First-principles data

Compound & Symmetry & Case & Theory & Remark & Highest-frequency Γ mode without LO–TO splitting [cm⁻¹] & experimental value \\
\hline
In$_{3}$AlAsSb$_{3}$ & P3m1, trigonal & - & HSE06 & without LO-TO splitting & 317 & - \\
WAl5 & R32 & +3.6% uniaxial strain along [1-100], other dimensions held & PBEsol & without LO-TO splitting & 390 & - \\
NaCdIrH$_{6}$ & F-43m, cubic & - & PBEsol & without LO-TO splitting & 2084 & - \\
K2CdCl2Br2 & I4/mmm & - & HSE06 & without LO-TO splitting & 236 & - \\
NiPtPb2 & P-3m1 & - & r²SCAN & without LO-TO splitting & 201 & - \\
HfPbSe$_{3}$Te & P3m1, trigonal & (0001)-plane biaxial strain: +0.8% & r2SCAN+D3(BJ) & without LO-TO splitting & 200 & - \\
gamma-Ge3N4 & Fd-3m & -1% uniaxial strain along [001] & PET-OMAD-S (machine-learned potential) & without LO-TO splitting & 824 & unstrained Ge3N4 (Fd-3m): highest zone-centre phonon = 854 cm⁻¹ (polycrystal, Raman) \\
Sc$_{4}$Cu$_{3}$ & R-3m, rhombohedral & - & PBEsol & without LO-TO splitting & 240 & - \\
NbOsAs & F-43m, cubic & - & HSE12 & without LO-TO splitting & 229 & - \\
CsCl$_{2}$ & C2/m, monoclinic & - & PBEsol & without LO-TO splitting & 346 & - \\
Rh$_{2}$Pd$_{3}$ & I4/mmm, tetragonal & lattice fixed to that of Rh$_{2}$Ni$_{3}$ & PET-OMat-S (machine-learned potential) & without LO-TO splitting & 332 & - \\
Sr2F2ClBr & P4mm & - & r²SCAN & without LO-TO splitting & 307 & - \\